DFT results

MACE-MPA-0 (machine-learned potential) predicts that Pb3Cd2SeTe4 (R-3m, no. 166) (remark: without LO-TO splitting) has a maximum zone-center phonon frequency (no LO-TO splitting) of 130 cm⁻¹.

PET-OMat-S+D3(BJ) (machine-learned potential) gives SO2 (P2_12_12_1, no. 19) (at 8 gigapascals) (remark: without LO-TO splitting) a maximum zone-center phonon frequency (no LO-TO splitting) of 1236 cm⁻¹. Measurements on SO2 (Aea2) at ambient pressure find a highest zone-centre phonon of 1322 cm⁻¹ (infrared absorption).

PBEsol+D3(BJ)-ATM gives tetragonal VIr (sheared by +5.4% between the [110] and [001] axes) (remark: without LO-TO splitting) a maximum zone-center phonon frequency (no LO-TO splitting) of 275 cm⁻¹.

HSE predicts that LaCuGa2 (R-3m, no. 166) (remark: without LO-TO splitting) has a maximum zone-center phonon frequency (no LO-TO splitting) of 202 cm⁻¹.